DFT results

1. C₆H₈N₈O₈ in #12, pressure: 1.5 GPa: rVV10 volume 8.9 Å³/atom; vs expt.: C6H8N8O8 (C2/m) at ambient pressure: volume = 9.69 Å³/atom (294 K, diffraction)